DFT results

Formula; Symmetry; Case; Theory; Remark; Volume [Å³/atom]; measured
LiIBr₂; P6₃/mmc; +1% uniaxial strain parallel to [1-100]; MACE-MPA-0 (machine-learned potential); -; 31.1; -
Ru₂CoAl₄; R-3m; -; MACE-MPA-0 (machine-learned potential); -; 14.4; -
Pb₂SnSe₃; Imm2; -; DFT-LDA; -; 26.6; -
black phosphorus; -; -; DFT-LDA; -; 17.5; volume = 19.03 Å³/atom (293 K, diffraction)
scandium monotelluride (ScTe); P6₃/mmc; -; PET-OMat-S (machine-learned potential); -; 25.6; volume = 24.71 Å³/atom (293 K, diffraction)
Hg3AsClI2; Pm; -; B3PW91; -; 36.9; -
Sc4SiGeS2; I-4m2; -; r²SCAN+SOC; -; 19.3; -
Ti₂MoAl; Fm-3m; -; r²SCAN; -; 15.9; -
PdAl2F6; Fm-3m; -; r²SCAN; doubtful: two programs disagree under PBEsol; 16.2; -
Tl₂TeSeO₆F₂; Pm; -; GGA-PBEsol; -; 16.6; -
SrIr₃B₂; P6/mmm; -; r²SCAN+SOC; -; 13.7; -
MgLi₂SiTe₄; I-42m; -; DFT-LDA; -; 28.6; -